Computed values

* hcp Ag (P6_3/mmc, hexagonal), started as hcp: PET-MAD-S 1.6 (machine-learned potential) cell volume per atom 17 A^3/atom; vs measured: volume = 17.81 Å³/atom (diffraction)
* rhombohedral Ge2ZrTiO6 (R3m, rhombohedral), +1.2% uniaxial strain along [0001]: optB88-vdW cell volume per atom 14 A^3/atom
* monoclinic WPtS4 (P2/m, monoclinic): PBE+D3(BJ) density of states within about 0.2 eV of the Fermi energy 0.468 states/eV per atom
* tetragonal ScVHg (I4mm, tetragonal): PBEsol (remark: not the ground state) ΔE_f 0.1 eV atom⁻¹
* MgZnO2 (R3m), +1.6% biaxial strain in the (0001) plane: PBEsol (remark: without LO-TO splitting) highest phonon wavenumber at q = 0 (without LO–TO splitting) 531 1/cm
* hexagonal La2HfN2Se2 (P-6m2, hexagonal), on the lattice of La2HfN2S2: PBE calculated band gap 0.0 eV
* double perovskite Ba2ZnMoO6, -2.25% biaxial strain in the (001) plane: HSE06@PBE calculated minimum direct band gap 4.204 eV
* orthorhombic CuGaO2 (Pna2_1, orthorhombic), -0.5% biaxial strain in the (100) plane: PBEsol a-axis length 5.371 Å, unit cell dimension b 6.413 Å, lattice parameter c 5.396 Å, density ρ 5.906 g cm⁻³, mean distance to the closest neighbouring atom 1.875 Å, shortest O–X distance (X in the first shell) 1.853 Å; vs measured: CuGaO2 (Pna21): a = 5.46, b = 6.61, c = 5.274 Å (293 K, synchrotron powder X-ray diffraction, on the paper's own axes); unstrained CuGaO2 (R-3m): density = 6.034 g/cm³ (X-ray)
* WMo3O12, two-dimensional structure, -2% biaxial strain in its plane: r2SCAN calculated band gap 1.5 eV
* orthorhombic Ta2O5 (Cmmm, orthorhombic), +1.5% uniaxial strain along [010]: GLLB-SC (remark: doubtful) electron effective mass m* 0.55 m0
* FeGa2S4 (P-42m): PBE (remark: not the ground state) net spin moment 0.6 Bohr magnetons per atom
* tetragonal SnCd3Se2Te2 (P4mm, tetragonal), +1% biaxial strain in the (001) plane: LDA density of states within about 0.2 eV of the Fermi energy 0.250 states/eV per atom, strain energy E_s 1.793 meV atom⁻¹, mean biaxial stress (tension positive) 1.276 GPa
* trigonal VSe2 (P-3m1, trigonal): PBE+D3(BJ) (remark: not the ground state) elastic stiffness c12 12.05 GPa, elastic stiffness c13 18.00 GPa, elastic stiffness c33 47.96 GPa, elastic stiffness c44 24.35 GPa, maximum local spin moment 0.516 Bohr magnetons, Poisson's ratio (Voigt–Reuss–Hill average) 0.172
* tetragonal Ta2SiC (P4/mmm, tetragonal): PBE cell volume per atom 14 A^3/atom
* trigonal SnSiGe2 (P3m1, trigonal): LDA cell volume per atom 25 A^3/atom
* monoclinic InGaAlP3 (Cm, monoclinic), at 4 GPa: RPBE+D3 directionally averaged hole effective mass (harmonic mean) 0.287 m0
* orthorhombic LaSO (Cmce, orthorhombic), -1.5% uniaxial strain along [100]: PBE (remark: doubtful) directionally averaged hole effective mass (harmonic mean) 0.970 m0
* trigonal NbTi2Mo3N6 (P3m1, trigonal): PBE ΔE_f -0.8 eV atom⁻¹
* monoclinic Cd4SSeTe2 (Pm, monoclinic), at 1 GPa: HSE06@PBE calculated band gap 0.8 eV
* monoclinic Ti2SiGe (P2/m, monoclinic): PBE a-axis length 2.875 Å, unit cell dimension b 3.791 Å, lattice parameter c 5.759 Å, density ρ 5.288 g cm⁻³, mean distance to the closest neighbouring atom 2.622 Å, β (conventional cell) 100.5 deg
* tetragonal Ca2CoAg (P4/mmm, tetragonal): PBEsol ΔE_f 0.1 eV atom⁻¹
* orthorhombic AgNO2 (Imm2, orthorhombic), +1.2% uniaxial strain along [100]: rVV10 directionally averaged hole effective mass (harmonic mean) 1.714 m0, strain energy E_s 0.086 meV atom⁻¹, σ (uniaxial, tension positive) 0.181 GPa
* YLuCl6, sheet, +3% biaxial strain in its plane: r2SCAN (remark: without LO-TO splitting) highest phonon wavenumber at q = 0 (without LO–TO splitting) 282 1/cm
* rhombohedral SnRuAs2 (R3m, rhombohedral), at 1 GPa: PBEsol a-axis length 4.021 Å, lattice parameter c 20.00 Å, density ρ 6.574 g cm⁻³, mean distance to the closest neighbouring atom 2.426 Å, shortest As–X distance (X in the first shell) 2.352 Å, maximum distance from As to its first-shell neighbors 2.646 Å
* γ-InSe (R3m, rhombohedral), +3% uniaxial strain along [0001], other dimensions held: PBE+D3(BJ) strain energy E_s 2.395 meV atom⁻¹, σ (uniaxial, tension positive) 0.801 GPa
* Bi2Te3-type In2Te3 (R-3m): PET-OMAD-S (machine-learned potential) (remark: doubtful: it includes the strain energy of another functional's geometry) ΔE_f -0.3 eV atom⁻¹; vs measured: In2Te3 (F-43m): formation enthalpy = -45.8 kcal/mol (298 K)
* 10H-ZnS: PBE0@PBE calculated band gap 4.1 eV; vs measured: ZnS (sphalerite, F-43m): band gap = 3.67 eV
* orthorhombic Ti2SiGeO8 (Imm2, orthorhombic), -2% biaxial strain in the (001) plane: mBJ calculated minimum direct band gap 2.952 eV
* monoclinic Ga4SeS3 (Pm, monoclinic): r2SCAN lowest zone-center optical phonon frequency (negative if imaginary) 69.36 1/cm
* Mg3PAs (Cmme): PET-MAD-S 1.6 (machine-learned potential) Hill-averaged shear modulus G_H 41.69 GPa, modulus of elasticity (Hill average) 100.7 GPa
* tetragonal InBP2 (P-4m2, tetragonal), +3% biaxial strain in the (001) plane: PBE+D4 calculated band gap 0.3 eV
* rock-salt InN (Fm-3m, cubic): GFN1-xTB (tight binding) Hill-averaged shear modulus G_H 71.92 GPa, modulus of elasticity (Hill average) 180.8 GPa, relative energy vs. the wurtzite polymorph 126.2 meV atom⁻¹, Poisson's ratio (Voigt–Reuss–Hill average) 0.257, v_L (polycrystal) 5.428 km/s, S-wave velocity of the polycrystalline material 3.106 km/s